{"compound": "tetragonal InZn2AgSe4", "space_group": "#121", "method": "DFT (PBE)", "cell volume per atom [A^3/atom]": 26}
{"compound": "orthorhombic TiZr2Pb3O9", "space_group": "#38", "system": "biaxially strained by -3% in the (100) plane", "method": "r2SCAN+rVV10", "harmonic average of the effective mass of holes over crystal directions [mₑ]": 0.667, "elastic strain energy [meV/atom]": 20.61, "average in-plane stress (tensile positive) [GPa]": -8.645}
{"compound": "trigonal ordered Zn0.5Cd0.5Te", "space_group": "#156", "method": "DFT (PBE)", "harmonic average of the effective mass of holes over crystal directions [mₑ]": 0.216}
{"compound": "TaMoS4", "space_group": "P-6m2", "method": "r2SCAN+rVV10", "remark": "doubtful: it includes the strain energy of another functional's geometry", "formation energy per atom [eV per atom]": -1.1}
{"compound": "rhombohedral ordered Sn2.5Ge0.5C2", "space_group": "#160", "method": "rev-vdW-DF2", "cell volume per atom [A^3/atom]": 18}
{"compound": "trigonal Sn3SSe2", "space_group": "#164", "system": "in the unit cell of Pb3SSe2", "method": "DFT (PBE)", "remark": "without LO-TO splitting", "highest optical phonon frequency at Γ [cm-1]": 174}
{"compound": "tetragonal HgCd2S3", "space_group": "#119", "method": "Stillinger-Weber (force field)", "remark": "without LO-TO splitting", "highest optical phonon frequency at Γ [cm-1]": 376}
{"compound": "rhombohedral PtZnF6", "space_group": "#148", "method": "WC", "cell volume per atom [A^3/atom]": 12, "lab value": "volume = 12.37 Å³/atom (diffraction)"}